Cu2NiRh(100) surface (I-4m2), 3.6-Å-thick slab by r2SCAN meta-GGA → computed band gap 0.00 eV
InAuZr(11-20) surface (P6_3mc), 9.1-Å-thick slab by HISS → computed band gap 0.00 eV
Ti3Ca2BaF18 (Immm) by HSE06 hybrid DFT → computed band gap 6.76 eV
Al2SnI6 (R3) by PBEsol+D3(BJ) → computed band gap 2.08 eV
SrRh2Ga2 (I4/mmm), (100) surface, 6.5 Å film by HSE06 hybrid DFT → computed band gap 0.00 eV
Ga3ZnCo4(11-20) surface (R-3m), 10.0-Å-thick slab by HSE06 hybrid DFT → computed band gap 0.00 eV
Cd5S2Se2Te (Cm) by SCAN+rVV10 → computed band gap 0.64 eV
MnCaSb2(100) surface (P4/nmm), 10.7-Å-thick slab by GGA-PBEsol (remark: not the ground state) → computed band gap 0.00 eV
RuMg2H6(111) surface (Fm-3m), 15.2-Å-thick slab by HSE06 hybrid DFT → computed band gap 4.49 eV
SrPtO3 (R-3), (10-11) surface, 9.2 Å film by HISS → computed band gap 1.91 eV
Rh4P4Se3S (R3) by mBJ → computed band gap 1.58 eV
Al3GaP3As(11-20) surface (P3m1), 5.8-Å-thick slab by HISS → computed band gap 2.12 eV
ZnAuMg6(100) surface (I4/mmm), 6.8-Å-thick slab by HSE06 hybrid DFT → computed band gap 0.00 eV
KCo2Se2 (I4/mmm) by DFT-LDA → computed band gap 0.00 eV
NbPdZn2 (P4/mmm), (110) surface, 6.1 Å film by HSE06 hybrid DFT → computed band gap 0.00 eV
WCa3O6 (R-3) by DD-RSH-CAM → computed band gap 6.26 eV; vs lab value: WCa3O6 (P21/c): band gap 3.6 eV (powder, diffuse reflectance)
stannite HgCu2GeS4(100) surface, 8.2-Å-thick slab by HSE12 → computed band gap 0.00 eV; vs lab value: bulk HgCu2GeS4 (high-temperature orthorhombic, Pmn21): band gap 1.6 eV
IrAl2 (P-62m), (10-10) surface, 12.3 Å film by HSE06 hybrid DFT → computed band gap 0.00 eV
SnNi6Te2(100) surface (I4mm), 5.6-Å-thick slab by HSE12s → computed band gap 0.00 eV
HfMgAs2(11-20) surface (R3m), 5.7-Å-thick slab by HSE06 hybrid DFT → computed band gap 0.35 eV
Ni2MgCa2(100) surface (Immm), 6.2-Å-thick slab by GGA-PBEsol → computed band gap 0.00 eV
LaAg4Al2, (100) film, about 10 Å thick (on the ordered crystal's own axes), with Li for the outermost Ag by HSEsol → computed band gap 0.00 eV
Al3In2As3Sb2 (I-4m2) by DFT-LDA → computed band gap 0.49 eV
AmRbO2F2(11-20) surface (R-3m), 4.2-Å-thick slab by HSE06 hybrid DFT → computed band gap 3.26 eV
SrCu2SiS4 (I-42m), (100) surface, 9.2 Å film by HSE06 hybrid DFT → computed band gap 2.52 eV; vs lab value: bulk SrCu2SiS4 (P3121): band gap 3.04 eV (powder, 295 K, diffuse reflectance)
YMn4Si2 (Cmmm) by HISS → computed band gap 0.00 eV
Pb2CdSe2Te (Immm), (010) surface, 12.1 Å film by HSE06 hybrid DFT → computed band gap 0.78 eV
Au2Ca3SrO4Cl2 (Pm) by GGA-PBEsol → computed band gap 2.67 eV
Zn3Mg2Se4Te(11-20) surface (R3m), 4.1-Å-thick slab by r2SCAN meta-GGA → computed band gap 2.99 eV
TaAs (Cmcm) by GGA-PBEsol → computed band gap 0.00 eV
In2Ni6C(111) surface (Fm-3m), 8.6-Å-thick slab by GGA-PBEsol → computed band gap 0.00 eV
h-BN, two-dimensional (2D) nanosheet, 1-layer by HSE06 hybrid DFT → computed band gap 5.62 eV; vs lab value: BN (hexagonal, P63/mmc): band gap 5.9 eV (monolayer, 298 K, approximate value)